Computed values

r²SCAN run on Hf₄Zr₄Mo₃WIr₄ (space group P-43m), -1.5% biaxial strain in the (001) plane finished: N(E) within ~0.4 eV of EF = 0.735 states/eV per atom, energy relative to the unstrained structure = 9.328 meV per atom, mean in-plane stress (negative in compression) = -5.856 GPa
HSE run on WPt2Se4STe (space group Cm) finished: calculated bandgap = 0.0 eV
TM run on TiNi₅ intermetallic (space group P6₃/mmc) (remark: doubtful: it includes the strain energy of another functional's geometry) finished: total-energy difference E − E_Cmmm = 116.1 meV per atom
MS-PBEl run on LaCoSi₂ (lanthanum cobalt silicide) (space group Cmcm), on the lattice of LaCoGe2 finished: N(E) within ~0.2 eV of EF = 0.567 states/eV per atom
TASK run on Cs₂TlAlCl₆ (cesium thallium aluminum chloride) (space group Fm-3m) finished: calculated smallest valence-to-conduction band gap at the same k-point = 6.035 eV
r²SCAN run on Rb3NbO4 (space group I-42m) finished: Debye temperature derived from elastic moduli = 173.2 K
PET-OMat-S (machine-learned potential) run on CrRu₅ intermetallic (space group P-62m) finished: average volume per atom = 13 Å³ per atom
PBEsol+D3(BJ) run on C28H26Sn2 (space group P-1) finished: calculated bandgap = 0.9 eV
LDA run on FeGe2 (space group P42/mnm) finished: calculated bandgap = 0.0 eV [expt.: FeGe2 (I4/mcm): band gap = 0 eV (metallic, no gap)]
optB88-vdW run on FeIn4 (space group Im-3m) finished: net spin moment = 0.4 μ_B/atom
HSE run on TiAu₄ intermetallic (space group I4/m), +0.5% uniaxial strain along [100] finished: N(E) within ~0.2 eV of EF = 0.327 states/eV per atom, energy relative to the unstrained structure = 0.071 meV per atom, σ (uniaxial, tension positive) = 0.400 GPa
LDA run on MnPd₃Zn₄ intermetallic (space group P4/mmm) finished: calculated bandgap = 0.0 eV
evGW@r²SCAN run on C₆H₄F₈N₂O₆ (space group P-1) finished: calculated bandgap = 10.4 eV
WC run on VFe₂Al intermetallic (space group P4/mmm) finished: enthalpy of formation = -0.4 eV atom⁻¹
GGA-PBEsol run on AuPb₄P₂ (gold lead phosphide) (space group C2/m) finished: average volume per atom = 27 Å³ per atom
r²SCAN run on CaMg₂Hf₉C₃ (calcium magnesium hafnium carbide) (space group P-3m1) finished: enthalpy of formation = -0.2 eV atom⁻¹
SevenNet-0+D3(BJ) (machine-learned potential) run on Cu₂MnHfS₄ (copper manganese hafnium sulfide) (space group Fmm2) finished: enthalpy of formation = -0.8 eV atom⁻¹
r²SCAN run on B₂NSb, two-dimensional (2D) nanosheet, +2.25% biaxial strain in its plane finished: electron affinity = 4.3 eV
r²SCAN run on Ag₂TiSSe₂ (space group Cmc2₁) finished: harmonic average of the effective mass of holes over crystal directions = 0.571 m_0
PET-OMat-S (machine-learned potential) run on Sn₂Mn₃S₃Se₂ (space group R3m) finished: enthalpy of formation = -0.4 eV atom⁻¹
v2-sregTM run on ScAg₂O₄ (scandium silver oxide) (space group I4₁/a), on the lattice of ScCu2O4 finished: calculated bandgap = 0.0 eV
HSE run on GdNaS2 (space group R-3m) finished: calculated bandgap = 2.9 eV [expt.: GdNaS2 (R-3m): band gap = 3.76 eV (doped, band edge in photoluminescence excitation)]
r²SCAN+D3(BJ) run on C₅H₆O₂ (space group P2₁/c), at 3 GPa finished: calculated smallest valence-to-conduction band gap at the same k-point = 2.900 eV
r²SCAN run on Li₂CaGeSe₄ (space group I-42m) (remark: without LO-TO splitting) finished: top zone-centre optical mode = 363 cm^-1